First-principles data

At the rSCAN level, tetragonal ordered Ca0.25Sr0.75S in P4/mmm, No. 123 shows a formation energy from the elements of -2.4 eV/atom.
At the PBEsol level, MgZn4Se2Te3 in R3m (remark: without LO-TO splitting) shows a maximum zone-center phonon frequency (no LO-TO splitting) of 275 1/cm.
According to SevenNet-0 (machine-learned potential), monoclinic Zr2Ta2CN in P2/m, No. 10 has an incompressibility of 183 GPa.
According to PET-OMAD-S (machine-learned potential), cubic TaWTiRu in F-43m, No. 216 has a polycrystalline longitudinal elastic wave velocity v_l of 4.902 km s⁻¹, a polycrystalline shear wave velocity of 2.413 km s⁻¹ and a Debye temperature Θ_D from the average sound velocity of 324.9 K.
According to r2SCAN, Sr3SbBr3 in Pm-3m has a mean atomic volume of 38 Å3/atom.
According to SG4, tetragonal Nb2Ni3RhAl6 in I4mm, No. 107 (under 20 GPa pressure) has a mean atomic volume of 12 Å3/atom.
According to MS-B86bl, tetragonal ordered Mg0.2Cd0.8Se0.4Te0.6 in I-4m2, No. 119 has a calculated E_gap of 1.0 eV.
According to PBEsol, orthorhombic Ga3PAsN in Imm2, No. 44 (remark: without LO-TO splitting) has a maximum zone-center phonon frequency (no LO-TO splitting) of 457 1/cm.
According to r2SCAN, CaCu2SiSe2Te2 in C2 (remark: without LO-TO splitting) has a maximum zone-center phonon frequency (no LO-TO splitting) of 389 1/cm.
According to PET-OMat-S (machine-learned potential), tetragonal LaIr5Al2 in I4/mmm, No. 139 has a mean atomic volume of 16 Å3/atom.
At the PBEsol level, hexagonal ZrN in P-62m, No. 189 (-1.2% biaxial strain parallel to (0001)) (remark: without LO-TO splitting) shows a maximum zone-center phonon frequency (no LO-TO splitting) of 702 1/cm.
As measured, N2 (Pa-3) has a highest zone-centre phonon of 2328 cm⁻¹ (Raman). According to MACE-MPA-0+D3(BJ) (machine-learned potential), orthorhombic N in C2221, No. 20 (remark: without LO-TO splitting) has a maximum zone-center phonon frequency (no LO-TO splitting) of 2428 1/cm.
According to r2SCAN, tetragonal ordered Ge0.2Si0.8C in I-4, No. 82 has an orientationally averaged effective hole mass (harmonic average) of 0.455 m0.
According to HSE06, tetragonal RbMg4P2As in P4/mmm, No. 123 (uniaxial [100] strain of +2.4%) has a c-axis lattice parameter of 10.41 Å, a crystallographic density D_x of 2.587 g/cm3, an avg. NN distance r_NN of 2.731 Å, a shortest bond length from As to its first coordination sphere of 2.770 Å, a maximum distance from As to its first-shell neighbors of 2.797 Å and a mean transverse normal strain of -0.331 %.
At the HSE06 level, monoclinic K2CaCl4 in C2/m, No. 12 (+1% biaxial strain parallel to (010)) shows a calculated min. direct gap of 6.444 eV.
According to rVV10, tetragonal AgGaSnO4 in I-4, No. 82 has a mean atomic volume of 17 Å3/atom.